Calculated properties

ordered InP0.75As0.25 (space group Amm2) was studied in DFT-PBEsol, where its enthalpy of formation equals -0.20 eV/atom. ordered WS1.25Se0.75 (space group P3m1) ((0001) biaxial strain, ε_∥ = -3%, ε_⊥ = 0) was studied in HSE06@PBE, where its calculated band gap equals 1.11 eV. K2SnGeO4 (space group C2) was studied in DFT-PBEsol, where its enthalpy of formation equals -1.65 eV/atom. Within DFT (LDA), WMoS2Se2 (space group P3m1) ((0001) in-plane biaxial strain of -4.5%) is found to have a calculated lowest direct band-gap energy E_dir of 1.456 eV. Experiment gives WMoS2Se2 (alloy, P63/mmc) an optical gap of 1.74 eV (nanostructure, UV-Vis absorbance).